DFT results

HSE06+D3 run on C4H20B4Cl2N2O6 (P-1, #2) finished: calculated energy gap = 5.4 eV
DFT (PBEsol) run on Al2Pd4Mg3 (P-3m1, #164), on the lattice of Mg3Pd4Hg2 finished: calculated energy gap = 0.0 eV
DD-r2SCANH run on C18H4Cl4N4S4 (P-1, #2), at 1.5 GPa (remark: doubtful: the k-mesh, or the interpolation on it, may be too coarse) finished: calculated energy gap = 2.1 eV
r2SCAN meta-GGA run on Sn6Ag4AuCo (P-3m1, #164) finished: calculated energy gap = 0.0 eV
ωB97X run on GdKTe2 (R-3m, #166) finished: calculated energy gap = 5.9 eV
sX-LDA run on AuLaSb (P63/mmc, #194) finished: calculated energy gap = 0.0 eV
TASK run on ZrLi2Rb2Se4 (C222, #21), on the lattice of Rb2Li2ZrTe4 finished: calculated energy gap = 3.8 eV
optB88-vdW run on CH4N2Se (P21212, #18) finished: calculated energy gap = 2.6 eV
GLLB-SC run on Be3Hg2Se3Te2 (Cm, #8), +2% uniaxial strain along [010], other dimensions held finished: calculated energy gap = 1.2 eV
HSE06 hybrid DFT run on In3Sc3Sb2Te4 (P-1, #2) finished: calculated energy gap = 0.0 eV
HSE06 hybrid DFT run on Mo4Ir (I4/m) finished: calculated energy gap = 0.0 eV
DFT (PBEsol) run on CsIO3 (R3m), -2.4% biaxial strain in the (0001) plane, other dimensions held (remark: doubtful: two programs disagree under PBEsol) finished: calculated energy gap = 2.0 eV [measured: unstrained CsIO3 (R3m): band gap = 4.2 eV (powder)]